Computed values

| Compound | Symmetry | Case | measured | Theory | Remark | Highest zone-center phonon frequency [cm-1] |
|---|---|---|---|---|---|---|
| AlWCN | #156 | - | - | PET-MAD-S 1.6 (machine-learned potential) | without LO-TO splitting | 738 |
| AuCuIn | #216 | - | - | PBE | without LO-TO splitting | 157 |
| GaAl2P2As | #119 | - | - | PBE+D3 | without LO-TO splitting | 439 |
| B1 SrTe | - | +1.6% equibiaxial strain in (001) | - | PBEsol | without LO-TO splitting | 125 |
| RbAuTe | #194 | - | - | PET-OMAD-S (machine-learned potential) | without LO-TO splitting | 128 |
| hexagonal close-packed Ti | - | -1.6% equibiaxial strain in (0001) | - | WC | without LO-TO splitting | 198 |
| Li2ZnGe | #216 | - | - | PET-OMAD-S (machine-learned potential) | without LO-TO splitting | 374 |
| AlB2-type MgB2 | #191 | - | - | PBE | doubtful; without LO-TO splitting | 688 |
| Ni3O | #182 | - | - | r2SCAN | doubtful; without LO-TO splitting | 308 |
| wurtzite BP | #186 | +2% equibiaxial strain in (0001) | unstrained BP (zinc blende, F-43m): highest zone-centre phonon 794 cm⁻¹ (300 K, Raman scattering) | r²SCAN+D3(BJ) | without LO-TO splitting | 804 |
| AlH3 | #167 | under 6 GPa | - | LDA | without LO-TO splitting | 1985 |
| B2 NiAl | #221 | - | - | PBEsol | without LO-TO splitting | 304 |
| B2 YZn | Pm-3m | - | - | PBEsol | without LO-TO splitting | 148 |
| SnN3 | #166 | - | - | PET-OMAD-S (machine-learned potential) | without LO-TO splitting | 979 |
| NaAs3 | #166 | - | - | LDA | without LO-TO splitting | 333 |
| RuCuAl4 | #97 | - | - | PBEsol | without LO-TO splitting | 367 |
| cubic InP | #216 | uniaxially strained by -2% along [111] | unstrained InP (zinc blende (B3), F-43m): highest zone-centre phonon 306.9 cm⁻¹ (confocal micro-Raman) | Vashishta (force field) | without LO-TO splitting | 329 |
| HfTi2C3 | #164 | - | - | SevenNet-0 (machine-learned potential) | without LO-TO splitting | 638 |
| wurtzite AlN | #186 | under 8 GPa | AlN (F-43m): highest zone-centre phonon 646 cm⁻¹ (film, infrared spectroscopic ellipsometry) | MEAM (force field) | without LO-TO splitting | 856 |
| MgSnN2 | R-3m | - | - | PBEsol | without LO-TO splitting | 585 |
| Hf4CN3 | Pm-3m | - | - | PET-OMAD-S (machine-learned potential) | without LO-TO splitting | 587 |
| B1 BaSe | - | - | highest zone-centre phonon 100 cm⁻¹ (infrared reflection TO mode) | PBEsol | without LO-TO splitting | 108 |
| HfO2 | #141 | lattice fixed to that of TiO2 | unstrained HfO2 (P21/c): highest zone-centre phonon 773 cm⁻¹ (Raman scattering) | LDA | without LO-TO splitting | 904 |
| ZrP | #225 | - | - | r2SCAN | without LO-TO splitting | 313 |
| hexagonal close-packed Re | - | under 4 GPa | - | EAM (force field) | without LO-TO splitting | 252 |
| MoGeSi | #43 | - | - | PBEsol | without LO-TO splitting | 361 |
| NaCl-type CaS | - | under 1 GPa | CaS (Fm-3m) at ambient pressure: highest zone-centre phonon 232 cm⁻¹ (infrared spectroscopy) | PBEsol | without LO-TO splitting | 239 |
| antifluorite Mg2Sn | Fm-3m | on the lattice of Mg2Pb | unstrained Mg2Sn (antifluorite, Fm-3m): highest zone-centre phonon 221 cm⁻¹ (ceramic, 300 K, Raman spectroscopy) | PET-OMAD-S (machine-learned potential) | without LO-TO splitting | 197 |
| antifluorite Na2Te | - | - | - | r2SCAN | without LO-TO splitting | 156 |
| ordered In0.5Sc0.5N | #156 | - | - | PET-MAD-S 1.6 (machine-learned potential) | without LO-TO splitting | 556 |
| cubic ZnSe | - | - | highest zone-centre phonon 205 cm⁻¹ (zinc blende, powder, 300 K, Raman scattering) | PET-MAD-S 1.6 (machine-learned potential) | without LO-TO splitting | 209 |
| rock-salt PbTe | Fm-3m | - | highest zone-centre phonon 25.81 cm⁻¹ (rocksalt, single crystal, 100 K, inelastic neutron scattering) | PBEsol | without LO-TO splitting | 46 |